Calculated properties

In2Ba3P4 (#15) was studied in PBE, where its V/N equals 31 Å³/atom.

Within LAK, sodium monophosphide (NaP) (#19) is found to have a V/N of 21 Å³/atom. Measurements on it find a volume of 21.60 Å³/atom (diffraction).

Within r²SCAN+rVV10, CsAuI2 (I-42m) is found to have a V/N of 43 Å³/atom.

Within r²SCAN, NiCo3V (#8) is found to have a V/N of 11 Å³/atom.